With r2SCAN, we obtain for Cu3AlS4 in I-42m (uniaxial ε_[001] = +2.25%, ε⊥ = 0) (remark: without LO-TO splitting) a maximum zone-center phonon frequency (no LO-TO splitting) of 417 cm⁻¹. With PBEsol, we obtain for K2PdH6 in Fm-3m (remark: without LO-TO splitting) a maximum zone-center phonon frequency (no LO-TO splitting) of 1954 cm⁻¹. Calculations on BeAg2SiTe4 in I-4 with PBEsol (remark: without LO-TO splitting) yield a maximum zone-center phonon frequency (no LO-TO splitting) of 445 cm⁻¹. Calculations on Si3Ge in C2/m with PBEsol (remark: without LO-TO splitting) yield a maximum zone-center phonon frequency (no LO-TO splitting) of 492 cm⁻¹. In the lab, Si0.75Ge0.25 (diamond-type random alloy, Fd-3m) shows a highest zone-centre phonon of 502 cm⁻¹ (film, 300 K, Raman scattering). With r2SCAN, we obtain for LuScIn4S8 in C2/m (remark: without LO-TO splitting) a maximum zone-center phonon frequency (no LO-TO splitting) of 298 cm⁻¹. Calculations on Hg7Se6Te in R3m (pressurized to 0.5 GPa) with r2SCAN (remark: without LO-TO splitting) yield a maximum zone-center phonon frequency (no LO-TO splitting) of 177 cm⁻¹. With MACE-MPA-0 (machine-learned potential), we obtain for Sr2Au3Ge in R-3m (+1.5% isotropic strain within the (0001) plane) (remark: without LO-TO splitting) a maximum zone-center phonon frequency (no LO-TO splitting) of 123 cm⁻¹. With PBEsol, we obtain for GeSi2 in P-3m1 (+3% isotropic strain within the (0001) plane) (remark: without LO-TO splitting) a maximum zone-center phonon frequency (no LO-TO splitting) of 465 cm⁻¹. With PBEsol+SOC, we obtain for K2H2Se in C2/c (remark: without LO-TO splitting) a maximum zone-center phonon frequency (no LO-TO splitting) of 3980 cm⁻¹. With r2SCAN, we obtain for GaAl3B2As6 in P3m1 (remark: without LO-TO splitting) a maximum zone-center phonon frequency (no LO-TO splitting) of 662 cm⁻¹. Calculations on TaNi2Si2 in I4/mmm with PET-OMat-S (machine-learned potential) (remark: without LO-TO splitting) yield a maximum zone-center phonon frequency (no LO-TO splitting) of 544 cm⁻¹. Calculations on In4As3Sb in R3m with LDA (remark: without LO-TO splitting) yield a maximum zone-center phonon frequency (no LO-TO splitting) of 220 cm⁻¹.